C9H10Cl2CuN2 (P-1): calculated and measured properties

Volume. In the lab it is 12.22 Å³/atom (298 K, diffraction). Calculations give 10.97 Å³/atom with r2SCAN+rVV10.